{"compound": "Be3La2P4", "space_group": "P-6m2, hexagonal", "method": "PET-OMAD-S (machine-learned potential)", "remark": "without LO-TO splitting", "highest-frequency Γ mode without LO–TO splitting [cm-1]": 703}
{"compound": "SiZr2SnO8", "space_group": "Amm2, orthorhombic", "method": "MACE-MPA-0 (machine-learned potential)", "remark": "without LO-TO splitting", "highest-frequency Γ mode without LO–TO splitting [cm-1]": 823}
{"compound": "MoSiAs", "space_group": "P4/nmm, tetragonal", "method": "r²SCAN", "remark": "without LO-TO splitting", "highest-frequency Γ mode without LO–TO splitting [cm-1]": 447}
{"compound": "HfS2", "space_group": "P-3m1, trigonal", "system": "on the lattice of HfSe2", "method": "PBE+D3(BJ)", "remark": "without LO-TO splitting", "highest-frequency Γ mode without LO–TO splitting [cm-1]": 308, "lab value": "unstrained HfS2 (1T, P-3m1): highest zone-centre phonon = 337.4 cm⁻¹ (single crystal, 300 K, Raman scattering)"}
{"compound": "MgCd2HgS4", "space_group": "Amm2, orthorhombic", "method": "GGA-PBE", "remark": "without LO-TO splitting", "highest-frequency Γ mode without LO–TO splitting [cm-1]": 310}
{"compound": "CsCl-type LiHg", "space_group": "Pm-3m, cubic", "method": "GGA-PBEsol", "remark": "without LO-TO splitting", "highest-frequency Γ mode without LO–TO splitting [cm-1]": 280}
{"compound": "MnRuPtNi9", "space_group": "P4mm, tetragonal", "method": "MACE-MPA-0 (machine-learned potential)", "remark": "without LO-TO splitting", "highest-frequency Γ mode without LO–TO splitting [cm-1]": 239}
{"compound": "K3BrI2", "space_group": "P4/mmm, tetragonal", "method": "LDA", "remark": "without LO-TO splitting", "highest-frequency Γ mode without LO–TO splitting [cm-1]": 148}
{"compound": "AsSbSTe2", "space_group": "R3m, rhombohedral", "system": "at 4 GPa", "method": "PET-MAD-S 1.6+D3(BJ) (machine-learned potential)", "remark": "without LO-TO splitting", "highest-frequency Γ mode without LO–TO splitting [cm-1]": 213}
{"compound": "TiFe2Pd", "space_group": "P4mm, tetragonal", "method": "GGA-PBE", "remark": "without LO-TO splitting", "highest-frequency Γ mode without LO–TO splitting [cm-1]": 261}
{"compound": "ZrS2", "space_group": "Fd-3m, cubic", "method": "SevenNet-0 (machine-learned potential)", "remark": "without LO-TO splitting", "highest-frequency Γ mode without LO–TO splitting [cm-1]": 320, "lab value": "ZrS2 (1T trigonal, P-3m1): highest zone-centre phonon = 334 cm⁻¹ (300 K, micro-Raman spectroscopy)"}
{"compound": "TiAl", "space_group": "P-6m2, hexagonal", "system": "-2% biaxial strain in the (0001) plane", "method": "LDA", "remark": "without LO-TO splitting", "highest-frequency Γ mode without LO–TO splitting [cm-1]": 354}
{"compound": "GaAl3O6", "space_group": "R3", "system": "-0.75% biaxial strain in the (0001) plane", "method": "LDA", "remark": "without LO-TO splitting", "highest-frequency Γ mode without LO–TO splitting [cm-1]": 747}
{"compound": "PbTaO3", "space_group": "Pm-3m, cubic", "method": "SCAN", "remark": "without LO-TO splitting", "highest-frequency Γ mode without LO–TO splitting [cm-1]": 551}
{"compound": "BaSrSn2S6", "space_group": "Imm2, orthorhombic", "method": "MACE-MPA-0 (machine-learned potential)", "remark": "without LO-TO splitting", "highest-frequency Γ mode without LO–TO splitting [cm-1]": 294}
{"compound": "ordered Cd0.5Zn0.5Te", "space_group": "P-4m2, tetragonal", "method": "GGA-PBE", "remark": "without LO-TO splitting", "highest-frequency Γ mode without LO–TO splitting [cm-1]": 159}